Simulation summary

Compound, Space group, Functional, Remark, Result, expt.
trigonal TiMnCsBr₆, P3m1, r2SCAN+U+rVV10, the magnetic order is undecided, largest atomic magnetic moment 4.52 μ_B; net magnetization 0.00 T; energy gain of the FM state over the most stable alternative spin configuration -52 meV per magnetic atom, -
Cs2CuFeBr6, I4/mmm, r2SCANh, -, largest atomic magnetic moment 3.95 μ_B; net magnetization 0.00 T, -
rhombohedral HfEuO₃, R3̄c, PBE, -, largest atomic magnetic moment 6.66 μ_B; net magnetization 0.00 T; energy gain of the FM state over the most stable alternative spin configuration -1 meV per magnetic atom, -
orthorhombic RuSc₂Pu, Cmmm, PBE, -, largest atomic magnetic moment 4.84 μ_B; net magnetization 0.00 T; absolute spin polarisation at the Fermi level 0.0 %; energy gain of the FM state over the most stable alternative spin configuration -24 meV per magnetic atom, -
Th2Ni7, R-3m, r²SCAN, the magnetic order is undecided, largest atomic magnetic moment 0.28 μ_B; net magnetization 0.06 T; absolute spin polarisation at the Fermi level 42 %; energy gain of the FM state over the most stable alternative spin configuration 0.0 meV per magnetic atom, -
RbSb, C2/m, r2SCAN+rVV10, -, largest atomic magnetic moment 0.11 μ_B; net magnetization 0.03 T; absolute spin polarisation at the Fermi level 45 %; energy gain of the FM state over the most stable alternative spin configuration 12 meV per magnetic atom, -
tetragonal FeRbSe₂, I4̄m2, r²SCAN, -, largest atomic magnetic moment 3.48 μ_B; net magnetization 0.00 T; energy gain of the FM state over the most stable alternative spin configuration -408 meV per magnetic atom, "FeRbSe2 (C2/c): ordered moment 2.66 μB (for Fe, moment perpendicular to chain)"
Mn2FeRuGe2, P-4m2, r²SCAN, -, largest atomic magnetic moment 3.84 μ_B; net magnetization 0.00 T; absolute spin polarisation at the Fermi level 0.0 %; energy gain of the FM state over the most stable alternative spin configuration -11 meV per magnetic atom, -
orthorhombic Mn₂MoO₅B, Pbam, r2SCAN+U, -, largest atomic magnetic moment 4.22 μ_B; net magnetization 0.00 T; energy gain of the FM state over the most stable alternative spin configuration -86 meV per magnetic atom, -
Co2SiO4, Fd-3m, r²SCAN, -, largest atomic magnetic moment 2.55 μ_B, "Co2SiO4 (olivine, Pnma): ordered moment 3.3 μB (for Co, neutron diffraction)"
monoclinic OsUNaO₆, P2₁, r²SCAN, -, largest atomic magnetic moment 1.15 μ_B; net magnetization 0.00 T; energy gain of the FM state over the most stable alternative spin configuration -90.2 meV per magnetic atom, -
MoO2, Pbcn, r2SCAN+U, -, largest atomic magnetic moment 1.19 μ_B; net magnetization 0.67 T; absolute spin polarisation at the Fermi level 100 %, -
LiOsO2F2, P21212, r²SCAN, -, largest atomic magnetic moment 0.91 μ_B; net magnetization 0.00 T; energy gain of the FM state over the most stable alternative spin configuration -146 meV per magnetic atom, -
calcium-ferrite-type Cr₂NaO₄, -, r²SCAN, -, largest atomic magnetic moment 2.12 μ_B; net magnetization 0.86 T; absolute spin polarisation at the Fermi level 100 %; energy gain of the FM state over the most stable alternative spin configuration 12 meV per magnetic atom, -
tetragonal CuEuF₄, I4/mcm, r²SCAN, -, largest atomic magnetic moment 6.37 μ_B; net magnetization 0.84 T; absolute spin polarisation at the Fermi level 100 %; energy gain of the FM state over the most stable alternative spin configuration -35 meV per magnetic atom, -
12R-FeBaO₃, R3̄m, r²SCAN, the magnetic order is undecided, largest atomic magnetic moment 3.61 μ_B; net magnetization 0.27 T; energy gain of the FM state over the most stable alternative spin configuration -110 meV per magnetic atom, "FeBaO3 (cubic perovskite, Pm-3m): saturation moment per atom 0.7 μB (powder, in a saturating field, magnetisation)"
tetragonal CoK₃O₄, I4̄2m, r2SCAN+U, -, largest atomic magnetic moment 2.35 μ_B; net magnetization 0.00 T; energy gain of the FM state over the most stable alternative spin configuration -2 meV per magnetic atom, -
Y3Mn5O12, Pm, r²SCAN, the magnetic order is undecided, largest atomic magnetic moment 3.31 μ_B; net magnetization 0.20 T; energy gain of the FM state over the most stable alternative spin configuration -52 meV per magnetic atom, -
cubic CoFe₇, Im3̄m, r²SCAN, -, largest atomic magnetic moment 2.82 μ_B; net magnetization 2.55 T; absolute spin polarisation at the Fermi level 64 %, -
triclinic PtXeF₆, P1̄, r²SCAN, -, largest atomic magnetic moment 0.55 μ_B; net magnetization 0.16 T; absolute spin polarisation at the Fermi level 100 %; energy gain of the FM state over the most stable alternative spin configuration 3 meV per magnetic atom, -
cubic Ga₃Co₈Fe₅, Pm3̄m, r²SCAN, -, largest atomic magnetic moment 3.02 μ_B; net magnetization 1.60 T; absolute spin polarisation at the Fermi level 94 %; energy gain of the FM state over the most stable alternative spin configuration 116 meV per magnetic atom, -
Be2CrCl6, C2/m, r2SCAN+rVV10, -, largest atomic magnetic moment 3.40 μ_B; net magnetization 0.00 T; energy gain of the FM state over the most stable alternative spin configuration -1.4 meV per magnetic atom, -
orthorhombic CoLiAsO₄, Pnma, r2SCAN+U, -, largest atomic magnetic moment 2.61 μ_B; net magnetization 0.00 T; energy gain of the FM state over the most stable alternative spin configuration -13 meV per magnetic atom, -
cubic Mn₄Cu₃LaO₁₂, Im3̄, r²SCAN, -, largest atomic magnetic moment 2.73 μ_B; net magnetization 0.60 T; absolute spin polarisation at the Fermi level 100 %; energy gain of the FM state over the most stable alternative spin configuration 33 meV per magnetic atom, -
monoclinic NiNa₃O₃, C2/m, r²SCAN, -, largest atomic magnetic moment 1.71 μ_B; net magnetization 0.00 T; energy gain of the FM state over the most stable alternative spin configuration -200 meV per magnetic atom, -
MnSbOF3, P-1, r2SCAN+rVV10, -, largest atomic magnetic moment 4.07 μ_B; net magnetization 0.00 T; energy gain of the FM state over the most stable alternative spin configuration -26.1 meV per magnetic atom, -
orthorhombic TaMnN₂, Cmcm, r²SCAN, -, largest atomic magnetic moment 3.44 μ_B; net magnetization 0.00 T; absolute spin polarisation at the Fermi level 0.0 %; energy gain of the FM state over the most stable alternative spin configuration -47 meV per magnetic atom, -
orthorhombic AuPd₅Eu₂H, Ima2, r²SCAN, the magnetic order is undecided, largest atomic magnetic moment 6.57 μ_B; net magnetization 0.00 T; absolute spin polarisation at the Fermi level 1 %; energy gain of the FM state over the most stable alternative spin configuration -2 meV per magnetic atom, -
tetragonal PdCo₂MnN, P4mm, r²SCAN, -, largest atomic magnetic moment 2.88 μ_B; net magnetization 0.00 T; absolute spin polarisation at the Fermi level 0.0 %; energy gain of the FM state over the most stable alternative spin configuration -17 meV per magnetic atom, -
hexagonal Ni₂YbH₆, P6/mmm, r²SCAN, -, largest atomic magnetic moment 0.33 μ_B; net magnetization 0.00 T; absolute spin polarisation at the Fermi level 0.0 %; energy gain of the FM state over the most stable alternative spin configuration -17.2 meV per magnetic atom, -
orthorhombic Cr₄La₃O₁₂, Pmmm, PBE, -, largest atomic magnetic moment 1.60 μ_B; net magnetization 0.00 T; absolute spin polarisation at the Fermi level 0.0 %; energy gain of the FM state over the most stable alternative spin configuration -73 meV per magnetic atom, -
PdO2, P42/mnm, r²SCAN, the magnetic order is undecided, largest atomic magnetic moment 0.05 μ_B; net magnetization 0.05 T; absolute spin polarisation at the Fermi level 29 %; energy gain of the FM state over the most stable alternative spin configuration 0.0 meV per magnetic atom, -